Simulation summary

Q: What does PBE0 give for Na2CdSnS4 (C2)?
A: The enthalpy of formation is -0.91 eV per atom.

Task: estimate the PET-OMat (a learned potential that was trained on PBE), at its own relaxed structure and not DFT's result for alpha-AuTi.
Answer: enthalpy of formation -0.45 eV per atom

Task: estimate the B3LYP result for In2EuAs2 (P6_3/mmc, no. 194).
Answer: enthalpy of formation -0.77 eV per atom

Task: estimate the optB88-vdW result for BaV2O6·H2O (P2_12_12_1, no. 19).
Answer: enthalpy of formation -2.42 eV per atom

Task: estimate the optB86b-vdW result for Zn4Si2O7(OH)2·H2O (Imm2).
Answer: enthalpy of formation -1.80 eV per atom
In experiments on it, the formation enthalpy is -3865 kJ/mol for Zn4Si2H4O10 (298.15 K, melt solution calorimetry).

Task: estimate the vdW-DF-cx result for Sn2ZnNa2S6 (Fdd2, no. 43).
Answer: enthalpy of formation -0.73 eV per atom

Q: What does LAK give for Y5Si3 (P63/mcm)?
A: The enthalpy of formation is -0.71 eV per atom.

Task: estimate the vdW-DF-cx result for RTP (rubidium titanyl phosphate).
Answer: enthalpy of formation -2.71 eV per atom